Relaxed structures from a DFT study of Ge on Al's site in AlSb (F-43m); Ge relaxed off the site, like an interstitial beside a vacancy

They can include metastable forms, forms that only their symmetry keeps from distorting, and reference structures, such as a clean host or a free molecule. Many lattices were held, and may come from another functional.

A supercell with the defect (31 Al, 1 Ge and 32 Sb atoms, charge -1), relaxed in r2SCAN:
64
Lattice="0 12.3673 0 -12.3673 0 0 0 0 12.3673" pbc="T T T"
Al -3.088 3.096 0.031
Al -9.275 9.277 0.026
Al -3.11 9.262 0.027
Al -9.355 3.014 0.108
Sb -11.001 1.37 1.37
Sb -4.66 1.544 1.542
Sb -7.747 4.618 1.54
Sb -10.824 7.707 1.54
Sb -4.677 7.696 1.531
Sb -1.524 4.621 1.577
Sb -7.754 10.842 1.572
Sb -1.565 10.805 1.587
Al -9.356 0.106 3.013
Al -12.26 3.016 3.015
Al -3.092 0.03 3.094
Al -6.19 3.102 3.101
Al -9.265 6.177 3.098
Al -3.097 6.182 3.077
Al -12.339 9.276 3.092
Al -6.191 9.275 3.077
Sb -7.749 1.541 4.615
Sb -1.526 1.576 4.616
Sb -10.82 4.618 4.618
Sb -4.635 4.65 4.646
Sb -7.729 7.743 4.644
Sb -1.547 7.73 4.62
Sb -10.797 10.844 4.616
Sb -4.635 10.817 4.621
Al -9.265 3.099 6.176
Al -3.096 3.081 6.177
Al -6.185 6.194 6.194
Al -0.008 6.153 6.151
Al -9.292 9.279 6.181
Al -3.083 9.282 6.176
Al -6.212 12.357 6.151
Al -0.012 12.359 6.154
Sb -10.826 1.541 7.705
Sb -4.677 1.538 7.693
Sb -7.73 4.644 7.743
Sb -1.545 4.62 7.728
Sb -10.837 7.695 7.693
Sb -4.63 7.74 7.739
Sb -7.744 10.822 7.732
Sb -1.546 10.833 7.726
Al -9.273 0.03 9.275
Al -3.111 0.036 9.259
Al -12.335 3.096 9.276
Al -6.192 3.078 9.277
Al -9.295 6.182 9.277
Al -3.084 6.175 9.279
Al -12.343 9.263 9.256
Al -6.189 9.286 9.284
Sb -7.753 1.572 10.845
Sb -1.564 1.592 10.802
Sb -10.797 4.62 10.848
Sb -4.633 4.62 10.818
Sb -7.744 7.733 10.818
Sb -1.546 7.729 10.822
Sb -10.78 10.804 10.799
Sb -4.642 10.834 10.828
Ge -0.992 11.378 11.374
Al -6.213 6.153 12.353
Al -0.015 6.16 12.357
Al -6.214 12.359 12.361

A supercell with the defect (107 Al, 1 Ge and 108 Sb atoms, charge -1), relaxed in r2SCAN:
216
Lattice="0 18.5509 0 -18.5509 0 0 0 0 18.5509" pbc="T T T"
Al -12.391 0.004 0.004
Al -9.281 3.089 0.009
Al -3.08 3.093 0.035
Al -18.547 6.16 0.004
Al -12.374 6.177 0.025
Al -15.462 9.27 0.009
Al -9.287 9.264 0.003
Al -3.103 15.448 0.027
Al -15.458 15.471 0.035
Al -15.525 3.026 0.122
Sb -17.169 1.382 1.382
Sb -4.655 1.54 1.54
Sb -7.746 10.805 1.549
Sb -1.55 10.806 1.544
Sb -17.011 13.896 1.54
Sb -4.669 13.882 1.537
Sb -7.744 17.001 1.544
Sb -10.837 1.552 1.552
Sb -13.918 4.633 1.559
Sb -7.729 4.638 1.551
Sb -1.511 4.616 1.577
Sb -16.999 7.714 1.552
Sb -10.824 7.727 1.562
Sb -4.63 7.712 1.55
Sb -13.913 10.822 1.551
Sb -10.839 13.921 1.55
Sb -13.935 17.04 1.577
Sb -1.56 16.991 1.587
Al -15.525 0.123 3.025
Al -18.428 3.026 3.025
Al -9.281 0.01 3.089
Al -3.08 0.035 3.093
Al -12.366 3.109 3.109
Al -6.176 3.097 3.097
Al -15.441 6.185 3.109
Al -9.263 6.191 3.102
Al -3.065 6.174 3.091
Al -18.541 9.27 3.089
Al -12.36 9.288 3.102
Al -6.175 9.272 3.087
Al -15.454 12.375 3.097
Al -9.279 12.376 3.087
Al -3.094 12.367 3.081
Al -18.516 15.471 3.093
Al -12.377 15.486 3.091
Al -6.184 15.456 3.081
Sb -13.918 1.559 4.633
Sb -7.729 1.55 4.638
Sb -1.511 1.577 4.616
Sb -16.992 4.633 4.633
Sb -4.621 4.641 4.641
Sb -7.716 7.738 4.648
Sb -1.53 7.728 4.644
Sb -17.001 10.822 4.638
Sb -10.813 10.835 4.648
Sb -4.632 10.82 4.635
Sb -13.91 13.93 4.641
Sb -7.731 13.919 4.635
Sb -1.539 13.919 4.617
Sb -16.974 17.04 4.616
Sb -10.823 17.021 4.644
Sb -4.632 17.012 4.617
Sb -10.807 4.651 4.651
Sb -13.9 7.744 4.651
Al -18.547 0.004 6.16
Al -12.374 0.025 6.176
Al -15.441 3.109 6.185
Al -9.263 3.102 6.191
Al -3.065 3.092 6.174
Al -18.526 6.177 6.176
Al -12.354 6.197 6.196
Al -6.167 6.187 6.187
Al -15.449 9.288 6.191
Al -9.264 9.287 6.19
Al -3.082 9.275 6.179
Al -12.364 12.384 6.187
Al -6.18 12.371 6.174
Al -0.002 12.372 6.174
Al -15.459 15.486 6.174
Al -9.276 15.469 6.179
Al -3.085 15.466 6.163
Al -6.179 18.549 6.174
Sb -4.63 1.55 7.713
Sb -16.999 1.552 7.714
Sb -10.824 1.562 7.728
Sb -7.716 4.648 7.738
Sb -1.53 4.643 7.728
Sb -13.9 4.651 7.744
Sb -16.989 7.727 7.728
Sb -10.808 7.743 7.743
Sb -4.623 7.734 7.734
Sb -13.903 10.835 7.738
Sb -7.718 10.833 7.737
Sb -1.542 10.822 7.726
Sb -17.001 13.921 7.713
Sb -10.817 13.928 7.734
Sb -4.633 13.918 7.713
Sb -13.908 17.021 7.728
Sb -7.729 17.009 7.726
Sb -1.541 17.01 7.712
Al -15.462 0.01 9.27
Al -9.287 0.003 9.264
Al -18.541 3.089 9.27
Al -12.36 3.102 9.288
Al -6.175 3.087 9.272
Al -15.449 6.191 9.288
Al -9.264 6.191 9.286
Al -3.082 6.179 9.275
Al -18.548 9.264 9.264
Al -12.36 9.287 9.286
Al -6.176 9.278 9.277
Al -15.464 12.376 9.272
Al -9.273 12.375 9.277
Al -3.095 12.367 9.265
Al -12.372 15.469 9.275
Al -6.184 15.456 9.265
Al -0.003 15.457 9.26
Al -3.093 18.547 9.26
Sb -7.746 1.549 10.805
Sb -1.55 1.544 10.807
Sb -13.913 1.55 10.823
Sb -17.001 4.638 10.823
Sb -10.813 4.648 10.836
Sb -4.632 4.635 10.82
Sb -13.903 7.738 10.836
Sb -7.718 7.736 10.833
Sb -1.542 7.726 10.822
Sb -17.002 10.805 10.805
Sb -10.815 10.833 10.833
Sb -4.635 10.823 10.824
Sb -13.916 13.919 10.82
Sb -7.728 13.916 10.824
Sb -1.549 13.907 10.807
Sb -17.007 17.001 10.807
Sb -10.825 17.009 10.822
Sb -4.644 17.002 10.807
Al -0.004 12.344 12.344
Al -6.207 18.547 12.344
Al -15.454 3.097 12.374
Al -9.279 3.087 12.376
Al -3.094 3.081 12.367
Al -12.364 6.187 12.384
Al -6.18 6.174 12.37
Al -0.002 6.174 12.372
Al -15.464 9.272 12.376
Al -9.273 9.278 12.375
Al -3.095 9.265 12.366
Al -12.376 12.371 12.37
Al -6.179 12.372 12.372
Al -15.47 15.456 12.367
Al -9.286 15.456 12.366
Al -3.089 15.462 12.358
Al -12.377 18.549 12.372
Al -0.011 18.54 12.352
Sb -17.011 1.54 13.896
Sb -10.839 1.55 13.921
Sb -4.669 1.536 13.883
Sb -13.91 4.641 13.93
Sb -7.731 4.635 13.919
Sb -1.539 4.617 13.92
Sb -17.001 7.712 13.921
Sb -10.817 7.734 13.928
Sb -4.633 7.713 13.918
Sb -13.916 10.82 13.919
Sb -7.728 10.823 13.916
Sb -1.549 10.807 13.907
Sb -17.015 13.882 13.883
Sb -10.838 13.918 13.918
Sb -4.634 13.917 13.917
Sb -13.934 17.012 13.92
Sb -7.744 17.002 13.907
Sb -1.548 17.003 13.909
Al -3.103 0.027 15.448
Al -18.524 15.448 15.448
Al -15.458 0.035 15.47
Al -18.516 3.093 15.47
Al -12.377 3.092 15.486
Al -6.184 3.081 15.456
Al -15.459 6.174 15.486
Al -9.276 6.179 15.469
Al -3.085 6.164 15.465
Al -12.372 9.275 15.469
Al -6.184 9.265 15.455
Al -0.003 9.26 15.457
Al -15.47 12.367 15.456
Al -9.286 12.367 15.455
Al -3.089 12.358 15.461
Al -12.387 15.466 15.465
Al -6.193 15.462 15.461
Al -9.29 18.547 15.457
Sb -7.744 1.544 17.002
Sb -13.935 1.577 17.04
Sb -1.56 1.587 16.992
Sb -16.974 4.616 17.04
Sb -10.823 4.643 17.022
Sb -4.632 4.617 17.012
Sb -13.908 7.728 17.022
Sb -7.729 7.726 17.009
Sb -1.541 7.712 17.01
Sb -17.007 10.806 17.002
Sb -10.825 10.822 17.009
Sb -4.644 10.807 17.003
Sb -13.934 13.919 17.012
Sb -7.744 13.907 17.003
Sb -1.548 13.909 17.004
Sb -16.964 16.991 16.992
Sb -10.839 17.01 17.01
Sb -4.642 17.003 17.004
Ge -0.992 17.559 17.558
Al -6.179 6.174 18.549
Al -3.093 9.26 18.547
Al -6.207 12.344 18.546
Al -12.377 12.372 18.549
Al -0.011 12.353 18.54
Al -9.29 15.457 18.547
Al -6.198 18.54 18.54

A supercell with the defect (31 Al, 1 Ge and 32 Sb atoms, charge -1), relaxed in HSE06 with r2SCAN's correction to the forces for the k-mesh:
64
Lattice="0 12.3073 0 -12.3073 0 0 0 0 12.3073" pbc="T T T"
Al -3.067 3.09 0.036
Al -9.219 9.238 0.032
Al -3.087 9.218 0.039
Al -9.301 3.004 0.115
Sb -10.938 1.366 1.372
Sb -4.629 1.541 1.538
Sb -7.704 4.605 1.539
Sb -10.767 7.68 1.54
Sb -4.649 7.66 1.535
Sb -1.507 4.602 1.575
Sb -7.706 10.796 1.573
Sb -1.551 10.759 1.587
Al -9.298 0.113 3.008
Al -12.191 3.006 3.008
Al -3.069 0.038 3.086
Al -6.153 3.093 3.088
Al -9.217 6.155 3.088
Al -3.072 6.155 3.069
Al -12.272 9.239 3.087
Al -6.151 9.238 3.071
Sb -7.703 1.545 4.604
Sb -1.508 1.571 4.603
Sb -10.764 4.605 4.604
Sb -4.604 4.629 4.627
Sb -7.683 7.707 4.626
Sb -1.536 7.7 4.607
Sb -10.735 10.798 4.602
Sb -4.607 10.775 4.609
Al -6.176 -0.001 6.132
Al -0.006 6.131 6.128
Al -0.004 12.302 6.135
Al -9.219 3.09 6.155
Al -3.071 3.071 6.153
Al -6.146 6.166 6.167
Al -9.238 9.236 6.155
Al -3.062 9.246 6.155
Sb -10.771 1.54 7.68
Sb -4.646 1.538 7.664
Sb -7.685 4.624 7.709
Sb -1.533 4.607 7.698
Sb -10.773 7.657 7.659
Sb -4.604 7.708 7.705
Sb -7.7 10.773 7.7
Sb -1.528 10.779 7.702
Al -9.222 0.035 9.236
Al -3.087 0.041 9.219
Al -12.273 3.087 9.239
Al -6.154 3.07 9.24
Al -9.241 6.153 9.237
Al -3.064 6.156 9.239
Al -12.265 9.218 9.217
Al -6.15 9.248 9.245
Sb -7.707 1.568 10.8
Sb -1.551 1.587 10.759
Sb -10.737 4.599 10.801
Sb -4.605 4.609 10.772
Sb -7.7 7.699 10.768
Sb -1.529 7.699 10.774
Sb -10.722 10.758 10.758
Sb -4.605 10.782 10.782
Ge -0.982 11.326 11.326
Al -6.177 6.132 12.3
Al -0.006 6.137 12.302
Al -6.173 12.302 12.304

A supercell with the defect (31 Al, 1 Ge and 32 Sb atoms, charge -1), relaxed in PBEsol with r2SCAN's correction to the forces for the k-mesh:
64
Lattice="0 12.3379 0 -12.3379 0 0 0 0 12.3379" pbc="T T T"
Al -3.076 3.095 0.043
Al -9.243 9.262 0.043
Al -9.343 2.995 0.13
Al -3.087 9.251 0.059
Sb -11.022 1.316 1.316
Sb -4.648 1.54 1.54
Sb -7.731 4.607 1.545
Sb -10.798 7.69 1.54
Sb -4.663 7.675 1.534
Sb -1.508 4.61 1.584
Sb -7.728 10.83 1.584
Sb -1.53 10.808 1.593
Al -9.343 0.13 2.994
Al -12.208 2.995 2.994
Al -3.076 0.043 3.095
Al -6.167 3.1 3.099
Al -9.238 6.171 3.099
Al -3.077 6.174 3.077
Al -12.295 9.262 3.095
Al -6.164 9.261 3.077
Sb -7.731 1.544 4.607
Sb -1.508 1.584 4.61
Sb -10.794 4.607 4.607
Sb -4.609 4.639 4.639
Sb -7.699 7.729 4.639
Sb -1.539 7.727 4.619
Sb -10.754 10.83 4.61
Sb -4.611 10.799 4.619
Al -0.01 6.138 6.138
Al -6.2 12.327 6.138
Al -0.01 12.328 6.145
Al -9.238 3.1 6.17
Al -3.077 3.077 6.174
Al -6.157 6.181 6.181
Al -9.26 9.261 6.174
Al -3.066 9.272 6.179
Sb -10.798 1.54 7.691
Sb -4.663 1.534 7.675
Sb -7.699 4.639 7.729
Sb -1.539 4.618 7.727
Sb -10.804 7.675 7.675
Sb -4.612 7.726 7.726
Sb -7.72 10.799 7.727
Sb -1.528 10.81 7.733
Al -9.243 0.043 9.262
Al -3.087 0.059 9.251
Al -12.295 3.095 9.262
Al -6.164 3.077 9.26
Al -9.26 6.174 9.26
Al -3.066 6.179 9.272
Al -12.279 9.251 9.251
Al -6.159 9.272 9.272
Sb -7.728 1.584 10.831
Sb -1.53 1.593 10.808
Sb -10.754 4.61 10.831
Sb -4.611 4.618 10.799
Sb -7.72 7.727 10.799
Sb -1.528 7.733 10.81
Sb -10.745 10.808 10.808
Sb -4.605 10.81 10.81
Ge -1.018 11.32 11.32
Al -6.2 6.138 12.327
Al -0.01 6.146 12.328
Al -6.192 12.328 12.328
